According to GGA-PBEsol, ordered Mg0.5Cd0.5SiAs2 (I-4) has a volume of 23.5 Å³ per atom.

At the r²SCAN level, a (010) slab of Ca3Au (Pnma) (9.7 Å film) shows a work function of 2.73 eV.

According to GGA-PBE, a neutral gold-on-phosphorus antisite defect in Na4AuCuP2 (C2/m) (32-atom cell, from the pure elements) has a defect formation energy of 1.72 eV.

At the GGA-PBEsol level, a (010) slab of C54 titanium disilicide (Fddd) (6.1 Å film) shows a mean distance to the nearest neighbour of 2.502 Å, a distance between the film's outermost nuclei of 5.147 Å and a shortest distance between two atoms of 2.473 Å.

According to PBE+D3(BJ), a neutral sulfur vacancy (site 3 of 5) in Mg3Zn3S5Se (P3m1) (36-atom cell, from the pure elements) (remark: doubtful: it includes the strain energy of another functional's geometry) has a defect formation energy of 4.48 eV.

At the HSE06@PBE level, a (110) slab of zinc-blende Si0.5Ge0.5 (F-43m) (13.8 Å film, hydrogen-capped) shows an electron affinity of 3.27 eV.

At the HSE06@PBE level, a neutral indium-on-aluminum antisite defect in ordered In0.6Al0.4P (Imm2) (30-atom cell) shows a calculated widest gap near the Fermi level of 1.899 eV and a calculated gap between filled and empty levels of 1.899 eV. When In0.6Al0.4P (alloy, P63mc) is measured, the band gap is 2.23 eV (nanostructure, 300 K, photoluminescence).

At the PET-MAD-S 1.6 (machine-learned potential) level, LaWB4 (Cmmm) shows a volume of 11.4 Å³ per atom.